r²SCAN+D4 run on rhombohedral SnP₂S₆ [#146] finished: cell volume per atom = 23 Å^3/atom
r²SCAN+U, at 300 K with vibrations run on ureyite (CrNaSi₂O₆) finished: cell volume per atom = 11 Å^3/atom; vs experiment: volume 10.47 Å³/atom (diffraction)